DFT results

Fe3Ag3Ga2 [Pmmm] / DFT (PBE) / crystal density 8.783 g/cm^3 / ⟨d$_{NN}$⟩ 2.661 Å / lattice parameter a 3.934 Å / length of lattice vector b 4.008 Å / c-axis lattice parameter 7.561 Å / average first-shell bond length around the Fe site 2.777 Å
InGaAlAs3 [Cm] / DFT (r2SCAN) / crystal density 4.918 g/cm^3 / ⟨d$_{NN}$⟩ 2.481 Å / lattice parameter a 13.63 Å / length of lattice vector b 4.105 Å / c-axis lattice parameter 5.823 Å / conventional unit cell angle β 115.3 deg
alpha-ThSi2-type strontium disilicide / DFT (PBE) / crystal density 3.460 g/cm^3 / ⟨d$_{NN}$⟩ 2.625 Å / lattice parameter a 4.465 Å / c-axis lattice parameter 13.84 Å / mean bond length between the Sr site and its 12 nearest neighbours 3.311 Å [expt.: density = 3.51 g/cm³ (α-ThSi2 type, high-pressure high-temperature synthesised form, X-ray diffraction), a = 4.438, c = 13.83 Å]
Ca$_2$ZrSnO$_6$ [#123] / DFT (PBEsol) / crystal density 4.812 g/cm^3 / ⟨d$_{NN}$⟩ 2.180 Å / lattice parameter a 4.065 Å / c-axis lattice parameter 8.062 Å / mean bond length between the Ca site and its 12 nearest neighbours 2.867 Å
Ru$_2$N [#166] / DFT (PBEsol) / crystal density 11.10 g/cm^3 / ⟨d$_{NN}$⟩ 2.113 Å / lattice parameter a 2.720 Å / c-axis lattice parameter 15.14 Å / mean bond length between the Ru site and its 3 nearest neighbours 2.113 Å
LaFeO3 [Imma] / DFT (PBEsol) / crystal density 7.215 g/cm^3 / ⟨d$_{NN}$⟩ 2.029 Å / lattice parameter a 5.384 Å / length of lattice vector b 7.606 Å / c-axis lattice parameter 5.457 Å / minimum distance from Fe to any other atom 1.928 Å [expt.: LaFeO3 (perovskite, Pnma): density = 6.631 g/cm³ (from unit-cell volume)]
LiTiIr$_2$ [#225] / DFT (PBEsol) / crystal density 13.76 g/cm^3 / ⟨d$_{NN}$⟩ 2.582 Å / lattice parameter a 5.964 Å / mean bond length between the Ir site and its 8 nearest neighbours 2.582 Å
ordered RbCl$_{0.5}$I$_{0.5}$ [#166] / DFT (LDA) / crystal density 3.617 g/cm^3 / ⟨d$_{NN}$⟩ 3.306 Å / lattice parameter a 4.741 Å / c-axis lattice parameter 23.58 Å / mean bond length between the Rb site and its 6 nearest neighbours 3.375 Å
PdPtNi$_6$ [#123] / DFT (PBEsol) / crystal density 11.69 g/cm^3 / ⟨d$_{NN}$⟩ 2.540 Å / lattice parameter a 3.594 Å / c-axis lattice parameter 7.187 Å / mean bond length between the Pd site and its 12 nearest neighbours 2.543 Å
Cs$_2$TaVS$_6$ [#225] / DFT (PBE) / crystal density 4.982 g/cm^3 / ⟨d$_{NN}$⟩ 2.615 Å / lattice parameter a 9.726 Å / mean bond length between the V site and its 6 nearest neighbours 2.402 Å
hafnium(IV) silicate [#166] / DFT (r2SCAN) / crystal density 8.113 g/cm^3 / ⟨d$_{NN}$⟩ 1.942 Å / lattice parameter a 3.530 Å / c-axis lattice parameter 15.39 Å / mean bond length between the Si site and its 8 nearest neighbours 2.016 Å [expt.: HfSiO4 (tetragonal, I41/amd): density = 7 g/cm³ (298 K)]
AuBiNF [P3m1] / rev-vdW-DF2 / crystal density 9.820 g/cm^3 / ⟨d$_{NN}$⟩ 2.206 Å / lattice parameter a 3.422 Å / c-axis lattice parameter 7.320 Å / average first-shell bond length around the Au site 2.023 Å
disilver sulfide [#225] / DFT (PBEsol) / crystal density 7.291 g/cm^3 / ⟨d$_{NN}$⟩ 2.637 Å / lattice parameter a 6.089 Å / minimum distance from Ag to any other atom 2.637 Å [expt.: density = 6.68 g/cm³ (I, hi-argentite, cubic, 873 K), a = 6.269 Å (high argentite, cubic)]
ZrGeO4 [P-4m2] / DFT (LDA) / crystal density 6.151 g/cm^3 / ⟨d$_{NN}$⟩ 1.938 Å / lattice parameter a 3.407 Å / c-axis lattice parameter 5.298 Å / mean bond length between the Ge site and its 4 nearest neighbours 1.906 Å
Nb$_2$CN [#123] / DFT (r2SCAN) / crystal density 8.004 g/cm^3 / ⟨d$_{NN}$⟩ 2.221 Å
PtInAl [#216], under biaxial strain of +1.2% in the (001) plane / DFT (PBEsol) / crystal density 9.504 g/cm^3 / ⟨d$_{NN}$⟩ 2.674 Å / minimum distance from Pt to its nearest neighbors 2.674 Å / maximum first-shell bond length around platinum 2.674 Å / ε$_⊥$ (normal to the (001) plane) -1.477 %
HfSSe [#164] / PBE+D3(BJ) / crystal density 7.011 g/cm^3 / ⟨d$_{NN}$⟩ 2.579 Å / lattice parameter a 3.657 Å / mean bond length between the Hf site and its 6 nearest neighbours 2.601 Å [expt.: a = 3.682 Å (CdI2 type)]
ordered Sn$_{0.5}$Ge$_{0.5}$O [#31] / rev-vdW-DF2 / crystal density 5.113 g/cm^3 / ⟨d$_{NN}$⟩ 2.043 Å / lattice parameter a 3.208 Å / length of lattice vector b 11.07 Å / c-axis lattice parameter 4.083 Å / mean bond length between the O site and its 3 nearest neighbours 2.066 Å
WZ indium monophosphide / DFT (PBEsol) / crystal density 4.769 g/cm^3 / ⟨d$_{NN}$⟩ 2.543 Å / lattice parameter a 4.149 Å / c-axis lattice parameter 6.809 Å / mean bond length between the P site and its 4 nearest neighbours 2.545 Å [expt.: InP (F-43m): density = 4.8 g/cm³ (given as specific gravity); InP (P63mc): a = 4.142, c = 6.801 Å (nanostructure, X-ray diffraction)]
lithium manganese(II) phosphate [#43] / DFT (PBE) (remark: not the ground state) / crystal density 3.381 g/cm^3 / ⟨d$_{NN}$⟩ 1.705 Å / lattice parameter a 5.787 Å / length of lattice vector b 11.25 Å / c-axis lattice parameter 9.462 Å / minimum distance from Mn to any other atom 2.063 Å [expt.: LiMnPO4 (lithiophilite, Pnma): density = 3.5 g/cm³]
TaPI [P3m1] / r2SCAN+D3(BJ) / crystal density 8.017 g/cm^3 / ⟨d$_{NN}$⟩ 2.601 Å / lattice parameter a 3.543 Å / c-axis lattice parameter 25.82 Å
SnRuAs$_2$ [#160] / DFT (PBEsol) / crystal density 6.489 g/cm^3 / ⟨d$_{NN}$⟩ 2.433 Å / lattice parameter a 4.028 Å / c-axis lattice parameter 20.20 Å / mean bond length between the Sn site and its 4 nearest neighbours 2.661 Å
WZrSe$_2$Te$_2$ [#156] / rVV10 / crystal density 7.267 g/cm^3 / ⟨d$_{NN}$⟩ 2.723 Å / lattice parameter a 3.646 Å / c-axis lattice parameter 13.66 Å / mean bond length between the Zr site and its 6 nearest neighbours 2.807 Å
GaBi$_5$ [#189] / DFT (PBEsol) / crystal density 10.77 g/cm^3 / ⟨d$_{NN}$⟩ 3.316 Å / lattice parameter a 5.984 Å / c-axis lattice parameter 5.545 Å / mean bond length between the Ga site and its 12 nearest neighbours 3.396 Å